Simulation summary

Formula, Symmetry, Method, Computed band gap [eV], experiment
Rb2SiS3, C2/m, HSE, 3.9, -
monoclinic gallium(III) sulfide, -, GW (G0W0@r²SCAN), 3.4, band gap 3.2 eV
CaMoO3, Pnma, r²SCANh, 1.0, -
Ra5Bi2O2, P4/mmm, HSE, 0.7, -
C6H7O2N3, P2_12_12_1, HSE, 2.0, -
Cu2HgGeSeS3, Cm, r²SCAN, 0.2, -
Bi2CoFeO6, R3, HSE, 3.0, -
orthorhombic silicon diselenide, -, HSE, 2.6, SiSe2 (phase not stated): band gap 2.4 eV
Li3Cu(CO3)(PO4), P2_1/m, r²SCAN+U, 2.3, -
modified spinel cobalt orthosilicate, -, HSE, 3.9, -
AlHS, Pnnm, HSE, 4.4, -
Ba4OF6, P4_2/nmc, HSE, 5.1, -
SbSBr, Pnma, HSE, 2.4, optical gap 2.22 eV (optical absorption)
YTiO3F, C2/m, r²SCAN, 4.0, -
Ba3Ta4O12, Im-3m, r²SCANh, 0.0, -
Ag3Cl2F, I4/mmm, HSE, 2.1, -
Ge2Mo2O7, C2/m, r²SCAN+U, 3.0, -
TlLa3O6, Ia-3, HSE, 2.4, -
ScSbTe3, Pnma, HSE, 1.1, -
HgCd2Te3, Cc, HSE, 1.0, -
V3S, P4_2/nbc, r²SCAN, 0.0, -
CaCu2Zn9, I4_1/amd, HSEsol, 0.0, -
Ba3ZnSi3, Imm2, r²SCAN, 0.0, -
NiVO4, C2/m, HSE, 1.0, -
Sr2ZnS3, Pnma, HSE, 3.3, -
HfGe2O6, C2/c, r²SCAN, 4.6, -
orthorhombic perovskite SRO, -, r²SCAN, 0.0, "band gap 0 eV (a metal, no gap)"
BaZn2F6, P-31m, HSE, 7.1, -
zinc-blende BeS, F-43m, r²SCAN, 3.6, band gap 5.5 eV
CuBSeS, I2_12_12_1, HSE, 2.6, -
As2Cl, C2/m, HSE, 1.0, -
spinel CuTi2S4, Fd-3m, GGA-PBEsol, 0.0, "band gap 0 eV (a metal, no gap)"